crystal; symmetry; method; r²SCAN energy gap with spin-orbit interaction [eV]; measured
K2Ag2TiS4; P42/mcm; r2SCAN + SOC; 1.68; -
ordered Ba0.5Ca0.5As; P-6m2, #187; r2SCAN + SOC; 0.15; -
C8H10Br2Cl4N6O2Pd; P-1, #2; r2SCAN + SOC; 2.16; -
KAgCO3; Ibca; r2SCAN + SOC; 2.67; -
Ag2CsBr2Cl; Cmcm, #63; r2SCAN + SOC; 2.64; -
gamma-GeSe; P63mc; r2SCAN + SOC; 0.10; GeSe (P63mc): optical gap 0.5 eV (nanostructure, doped, 295 K, synchrotron FTIR absorbance)
sodium beryllium telluride Na2BeTe2; Ibam, #72; r2SCAN + SOC; 2.41; -
C6H6ClN; Pnma, #62; r2SCAN + SOC; 2.85; -